{"formula": "GeBi2Ga2Te7", "sg": "P3m1, no. 156", "case": "at 3 GPa", "xc": "r2SCAN+rVV10", "lattice constant a [Å]": 4.120, "density [g/cm³]": 7.495, "mean distance to the nearest neighbour [Å]": 2.886, "shortest distance from Bi to its first shell of neighbours [Å]": 3.010, "longest distance from Bi to its first shell of neighbours [Å]": 3.205, "change in volume [%]": -7.139}
{"formula": "Fe2GaP", "sg": "P21", "case": "+3% biaxial strain in the (001) plane", "xc": "DFT (PBEsol)", "lattice constant a [Å]": 4.639, "lattice constant b [Å]": 4.624, "lattice constant c [Å]": 4.398, "density [g/cm³]": 7.492, "mean distance to the nearest neighbour [Å]": 2.246, "shortest distance from Ga to its first shell of neighbours [Å]": 2.386}
{"formula": "SnPbGe2", "sg": "P-4m2, no. 115", "case": "-3% uniaxial strain along [001]", "xc": "DFT (PBEsol)", "lattice constant a [Å]": 4.436, "lattice constant c [Å]": 6.024, "density [g/cm³]": 6.600, "mean distance to the nearest neighbour [Å]": 2.669, "shortest distance from Ge to its first shell of neighbours [Å]": 2.657, "longest distance from Ge to its first shell of neighbours [Å]": 2.706}
{"formula": "Hf2ZrCN2", "sg": "Imm2, no. 44", "xc": "DFT (PBE)", "lattice constant a [Å]": 3.249, "lattice constant b [Å]": 4.588, "lattice constant c [Å]": 9.766, "density [g/cm³]": 11.14, "mean distance to the nearest neighbour [Å]": 2.273}
{"formula": "BaMg2V2O8", "sg": "R-3", "xc": "PBE+U", "lattice constant a [Å]": 5.136, "lattice constant c [Å]": 22.89}
{"formula": "VNi9Ga2", "sg": "P4/mmm, no. 123", "xc": "DFT (PBE)", "lattice constant a [Å]": 3.569, "lattice constant c [Å]": 10.65}
{"formula": "InAl5", "sg": "P2/m, no. 10", "case": "+1.2% uniaxial strain along [001]", "xc": "DFT (PBE)", "lattice constant a [Å]": 5.109, "lattice constant b [Å]": 2.981, "lattice constant c [Å]": 7.289, "density [g/cm³]": 3.735, "mean distance to the nearest neighbour [Å]": 2.870, "shortest distance from In to its first shell of neighbours [Å]": 2.958}
{"formula": "ordered LiCl0.75Br0.25", "sg": "Cmmm, no. 65", "case": "-3% uniaxial strain along [100]", "xc": "DFT (PBE)", "lattice constant a [Å]": 7.189, "lattice constant b [Å]": 10.60, "lattice constant c [Å]": 3.719, "density [g/cm³]": 2.509, "mean distance to the nearest neighbour [Å]": 2.574, "shortest distance from Cl to its first shell of neighbours [Å]": 2.538}
{"formula": "Ti4Nb3Al9", "sg": "P4/mmm, no. 123", "xc": "DFT (PBEsol)", "lattice constant a [Å]": 5.599, "lattice constant c [Å]": 8.138, "density [g/cm³]": 4.642, "mean distance to the nearest neighbour [Å]": 2.796, "shortest distance from Ti to its first shell of neighbours [Å]": 2.799, "longest distance from Ti to its first shell of neighbours [Å]": 2.841, "experimental value": "a = 5.607, c = 8.27 Å (X-ray diffraction)"}
{"formula": "Fe5B2Si", "sg": "I4/mcm, no. 140", "case": "-0.75% uniaxial strain along [001]", "xc": "DFT (PBE)", "lattice constant a [Å]": 5.541, "lattice constant c [Å]": 10.26, "density [g/cm³]": 6.937, "mean distance to the nearest neighbour [Å]": 2.108, "shortest distance from Fe to its first shell of neighbours [Å]": 2.141, "longest distance from Fe to its first shell of neighbours [Å]": 2.564, "experimental value": "unstrained Fe5B2Si (Cr5B3 type, I4/mcm): a = 5.54, c = 10.32 Å"}
{"formula": "PrMn4Fe2Ge6", "sg": "Cmm2, no. 35", "xc": "DFT (PBE)", "lattice constant a [Å]": 5.183, "lattice constant b [Å]": 9.002, "lattice constant c [Å]": 8.233}
{"formula": "YSeH", "sg": "P-6m2, no. 187", "xc": "DFT (PBE)", "lattice constant a [Å]": 3.844, "lattice constant c [Å]": 3.917, "density [g/cm³]": 5.596, "mean distance to the nearest neighbour [Å]": 2.466, "shortest distance from Y to its first shell of neighbours [Å]": 2.219, "longest distance from Y to its first shell of neighbours [Å]": 2.219, "experimental value": "a = 3.833 Å"}
{"formula": "GdFe2Ni6Si3", "sg": "C2/c, no. 15", "xc": "PBE+U", "lattice constant a [Å]": 6.377, "lattice constant b [Å]": 13.71, "lattice constant c [Å]": 7.498, "β of the conventional cell [°]": 113.7}
{"formula": "BaReO3", "sg": "P6_3mc, no. 186", "xc": "DFT (PBEsol)", "lattice constant a [Å]": 5.741, "lattice constant c [Å]": 5.358, "density [g/cm³]": 8.068, "mean distance to the nearest neighbour [Å]": 2.156, "shortest distance from Re to its first shell of neighbours [Å]": 2.009, "longest distance from Re to its first shell of neighbours [Å]": 2.028}
{"formula": "Er2Mn11Co6C3", "sg": "R-3m, no. 166", "xc": "DFT (PBE)", "lattice constant a [Å]": 8.523, "lattice constant c [Å]": 12.35}
{"formula": "TiIrSi2", "sg": "P2_1/m, no. 11", "case": "-1% biaxial strain in the (001) plane", "xc": "DFT (r2SCAN)", "lattice constant a [Å]": 4.638, "lattice constant b [Å]": 3.942, "lattice constant c [Å]": 6.239, "density [g/cm³]": 8.753, "mean distance to the nearest neighbour [Å]": 2.427, "shortest distance from Ir to its first shell of neighbours [Å]": 2.417}
{"formula": "InGa4AlP6", "sg": "Cm, no. 8", "case": "+0.5% biaxial strain in the (100) plane", "xc": "DFT (PBEsol)", "lattice constant a [Å]": 20.16, "lattice constant b [Å]": 3.904, "lattice constant c [Å]": 6.435, "density [g/cm³]": 3.976, "mean distance to the nearest neighbour [Å]": 2.370, "shortest distance from Ga to its first shell of neighbours [Å]": 2.330}
{"formula": "V3C2F", "sg": "P-4m2, no. 115", "case": "-1.2% biaxial strain in the (001) plane", "xc": "DFT (PBE)", "lattice constant a [Å]": 2.744, "lattice constant c [Å]": 8.156, "density [g/cm³]": 5.295, "mean distance to the nearest neighbour [Å]": 2.098, "shortest distance from V to its first shell of neighbours [Å]": 2.057, "longest distance from V to its first shell of neighbours [Å]": 2.216}
{"formula": "HfZr2N3", "sg": "P-3m1", "xc": "DFT-LDA", "lattice constant a [Å]": 3.184, "lattice constant c [Å]": 7.817, "density [g/cm³]": 9.752, "mean distance to the nearest neighbour [Å]": 2.239}
{"formula": "GdWB4", "sg": "Pbam, no. 55", "xc": "PBE+U", "lattice constant a [Å]": 6.067, "lattice constant b [Å]": 11.73, "lattice constant c [Å]": 3.652}
{"formula": "TaNb3N4", "sg": "R-3m", "case": "at 4.5 GPa", "xc": "DFT (PBEsol)", "lattice constant a [Å]": 3.077, "lattice constant c [Å]": 30.35, "density [g/cm³]": 10.32, "mean distance to the nearest neighbour [Å]": 2.173, "shortest distance from Ta to its first shell of neighbours [Å]": 2.160, "longest distance from Ta to its first shell of neighbours [Å]": 2.160}
{"formula": "Co2InSn", "sg": "P21", "case": "at 4 GPa", "xc": "DFT (PBE)", "lattice constant a [Å]": 4.982, "lattice constant b [Å]": 4.979, "lattice constant c [Å]": 4.993, "density [g/cm³]": 9.427, "mean distance to the nearest neighbour [Å]": 2.576, "mean distance from the Sn site to its 13 nearest neighbours [Å]": 2.865}
{"formula": "Si2GeO6", "sg": "C222, no. 21", "case": "-1% biaxial strain in the (001) plane", "xc": "DFT (r2SCAN)", "lattice constant a [Å]": 5.068, "lattice constant b [Å]": 8.934, "lattice constant c [Å]": 5.727, "density [g/cm³]": 2.879, "mean distance to the nearest neighbour [Å]": 1.620, "shortest distance from Ge to its first shell of neighbours [Å]": 1.725}
{"formula": "ordered In0.75Ga0.25Te", "sg": "I422, no. 97", "xc": "DFT (PBEsol)", "lattice constant a [Å]": 8.191, "lattice constant c [Å]": 7.021, "density [g/cm³]": 6.518, "mean distance to the nearest neighbour [Å]": 2.986, "shortest distance from Ga to its first shell of neighbours [Å]": 3.453, "longest distance from Ga to its first shell of neighbours [Å]": 3.510}
{"formula": "ordered GaP0.5Sb0.5", "sg": "P-4m2, no. 115", "case": "+2.4% biaxial strain in the (001) plane", "xc": "DFT (PBE)", "lattice constant a [Å]": 4.237, "lattice constant c [Å]": 5.762, "density [g/cm³]": 4.690, "mean distance to the nearest neighbour [Å]": 2.523, "shortest distance from Sb to its first shell of neighbours [Å]": 2.650, "longest distance from Sb to its first shell of neighbours [Å]": 2.650}
{"formula": "ordered W0.5Mo0.5S1.5Te0.5", "sg": "P3m1, no. 156", "case": "-1.5% biaxial strain in the (0001) plane", "xc": "PBE+D3(BJ)", "lattice constant a [Å]": 3.183, "lattice constant c [Å]": 12.51, "density [g/cm³]": 7.615, "mean distance to the nearest neighbour [Å]": 2.453, "shortest distance from S to its first shell of neighbours [Å]": 2.397, "longest distance from S to its first shell of neighbours [Å]": 2.409}
{"formula": "Mn3PtNi8", "sg": "P4/mmm, no. 123", "case": "+1.2% biaxial strain in the (001) plane", "xc": "DFT (PBE)", "lattice constant a [Å]": 3.673, "lattice constant c [Å]": 10.62, "density [g/cm³]": 9.608, "mean distance to the nearest neighbour [Å]": 2.531, "shortest distance from Ni to its first shell of neighbours [Å]": 2.517, "longest distance from Ni to its first shell of neighbours [Å]": 2.619}
{"formula": "α-quartz silicon(IV) oxide", "xc": "DFT (PBE)", "lattice constant a [Å]": 5.029, "lattice constant c [Å]": 5.518, "density [g/cm³]": 2.476, "mean distance to the nearest neighbour [Å]": 1.625, "shortest distance from O to its first shell of neighbours [Å]": 1.625, "longest distance from O to its first shell of neighbours [Å]": 1.628, "experimental value": "a = 4.91, c = 5.371 Å (α-quartz, natural mineral, XRD Rietveld), density = 2.7 g/cm³ (quartz, specific gravity)"}
{"formula": "Sr2HfTiO6", "sg": "Pmm2", "xc": "DFT (PBEsol)", "lattice constant a [Å]": 4.011, "lattice constant b [Å]": 7.932, "lattice constant c [Å]": 4.058, "density [g/cm³]": 6.400, "mean distance to the nearest neighbour [Å]": 2.087, "shortest distance from Sr to its first shell of neighbours [Å]": 2.675}
{"formula": "Li3Pb", "sg": "Fm-3m, no. 225", "xc": "DFT (PBE)", "lattice constant a [Å]": 6.692, "density [g/cm³]": 5.054, "mean distance to the nearest neighbour [Å]": 2.898, "experimental value": "a = 6.687 Å (β-Li3Bi type, X-ray diffraction), density = 5.06 g/cm³ (β-Li3Bi type, X-ray density, X-ray diffraction)"}
{"formula": "cubic disilver oxide", "sg": "Pn-3m, no. 224", "xc": "DFT (PBEsol)", "lattice constant a [Å]": 4.703, "density [g/cm³]": 7.397, "mean distance to the nearest neighbour [Å]": 2.037, "experimental value": "a = 4.727 Å (cubic, Cu2O type), density = 7.22 g/cm³ (cubic, 298 K)"}
{"formula": "TaNbCN", "sg": "Pmm2, no. 25", "case": "+1% uniaxial strain along [010]", "xc": "DFT (PBE)", "lattice constant a [Å]": 3.002, "lattice constant b [Å]": 5.804, "lattice constant c [Å]": 5.197, "density [g/cm³]": 11.00, "mean distance to the nearest neighbour [Å]": 2.241, "shortest distance from N to its first shell of neighbours [Å]": 2.225}